Computed values

We ran rVV10 on PbSiBi2 in R3m (at 2 GPa) and found that its cell volume per atom is 29 Å^3/atom. We ran PET-OMat-S (machine-learned potential) on MoHg7 in Fm-3m and found that its cell volume per atom is 22 Å^3/atom. We ran LDA on ordered Sr$_{0.5}$Ca$_{0.5}$ZrO$_3$ in Imm2 and found that its cell volume per atom is 13 Å^3/atom. When Ru$_2$PbBaO$_6$ in Imm2 is calculated with PBE, the cell volume per atom is 13 Å^3/atom. We ran r2SCAN+rVV10 on B2AsSb in P3m1 and found that its cell volume per atom is 16 Å^3/atom. We ran PBE on monoclinic ZrLi$_2$O$_3$ in C2/c (+0.5% biaxial strain in the (001) plane) and found that its cell volume per atom is 10 Å^3/atom. When Ti$_3$Hf$_4$N$_7$ in C2/m (-1% uniaxial strain along [010]) is calculated with PBEsol, the cell volume per atom is 11 Å^3/atom. When ScZn$_2$CuS$_4$ in I$\bar{4}$2m is calculated with PET-MAD-S 1.6 (machine-learned potential), the cell volume per atom is 20 Å^3/atom. When ordered In$_{0.25}$Ga$_{0.75}$As in Cm (+0.8% biaxial strain in the (100) plane) is calculated with PET-OMat-S+D3(BJ) (machine-learned potential), the cell volume per atom is 25 Å^3/atom. When CuPt-ordered GaP$_{0.5}$As$_{0.5}$ in R3m is calculated with LDA, the cell volume per atom is 21 Å^3/atom. When ordered Li$_{0.8}$Na$_{0.2}$F in I4/mmm is calculated with SevenNet-l3i5 (machine-learned potential), the cell volume per atom is 10 Å^3/atom. We ran r²SCAN on ZrAl$_2$CaO$_6$ in R32 and found that its cell volume per atom is 10 Å^3/atom. We ran PET-OMAD-S (machine-learned potential) on Mo$_3$W$_2$HfN$_6$ in P$\bar{3}$m1 (+1.5% biaxial strain in the (11-20) plane) and found that its cell volume per atom is 10 Å^3/atom. When V$_2$O$_5$ in P$\bar{1}$ is calculated with PET-MAD-S 1.6+D3(BJ) (machine-learned potential), the cell volume per atom is 13 Å^3/atom. As measured, V2O5 (Pmmn) has a volume of 12.91 Å³/atom (diffraction). When Nb$_2$C in Fd$\bar{3}$m is calculated with PET-OMat-S (machine-learned potential), the cell volume per atom is 14 Å^3/atom. When LiB in P6$_3$/mmc is calculated with PET-OMAD-S (machine-learned potential), the cell volume per atom is 11 Å^3/atom. We ran PBE on NbLi$_2$PO$_6$ in R3 and found that its cell volume per atom is 10 Å^3/atom. When CrW$_2$O$_9$ in Cmmm is calculated with PET-OMAD-S (machine-learned potential), the cell volume per atom is 14 Å^3/atom. When NaCl-type LaN is calculated with PBE, the cell volume per atom is 19 Å^3/atom. Measurements on it find a volume of 18.62 Å³/atom (diffraction). We ran MACE-MPA-0 (machine-learned potential) on Sc2InAlN4 in Cmmm (+1% uniaxial strain along [100]) and found that its cell volume per atom is 11 Å^3/atom. We ran PBEsol on CoW$_2$B$_2$ in Immm (+1% uniaxial strain along [100]) and found that its cell volume per atom is 10 Å^3/atom. Experiment gives unstrained CoW2B2 (Immm) a volume of 10.26 Å³/atom (diffraction). We ran PBEsol on CuLaO$_3$ in R$\bar{3}$c and found that its cell volume per atom is 11 Å^3/atom. Experimentally, CuLaO3 (R-3c) has a volume of 11.54 Å³/atom (diffraction). When PbAs$_2$S$_4$ in Pnma is calculated with PET-MAD-S 1.6 (machine-learned potential), the cell volume per atom is 24 Å^3/atom. In the lab, PbAs2S4 (Pnma) shows a volume of 23.16 Å³/atom (diffraction). We ran PBEsol on NiAs-type TiSb in P63/mmc and found that its cell volume per atom is 22 Å^3/atom. When it is measured, the volume is 22.91 Å³/atom (diffraction). We ran r²SCAN on AgRe in Cmmm and found that its cell volume per atom is 16 Å^3/atom. When ordered CdS$_{0.25}$Se$_{0.25}$Te$_{0.5}$ in Pm is calculated with r²SCAN, the cell volume per atom is 31 Å^3/atom. We ran CHGNet 0.3.0 (machine-learned potential) on Bi$_2$GaScO$_6$ in R3 and found that its cell volume per atom is 13 Å^3/atom. We ran MACE-MPA-0 (machine-learned potential) on MgO in R$\bar{3}$m and found that its cell volume per atom is 10 Å^3/atom. In the lab, MgO (Fm-3m) shows a volume of 9.35 Å³/atom (300 K, diffraction). We ran PBEsol on ordered Hg$_{0.5}$Zn$_{0.5}$S$_{0.5}$Se$_{0.5}$ in R3m (+3% biaxial strain in the (0001) plane) and found that its cell volume per atom is 25 Å^3/atom. We ran r²SCAN on TiMnO$_3$ in R3c and found that its cell volume per atom is 11 Å^3/atom. Measurements on TiMnO3 (R-3) find a volume of 10.89 Å³/atom (diffraction). When ordered W$_{0.5}$Mo$_{0.5}$SeTe in P3m1 (+0.75% biaxial strain in the (0001) plane) is calculated with PBE+D3(BJ), the cell volume per atom is 22 Å^3/atom. We ran CHGNet 0.3.0 (machine-learned potential) on C15 HfZn2 in Fd-3m and found that its cell volume per atom is 17 Å^3/atom. When HfZn2 (Fd-3m) is measured, the volume is 16.34 Å³/atom (diffraction).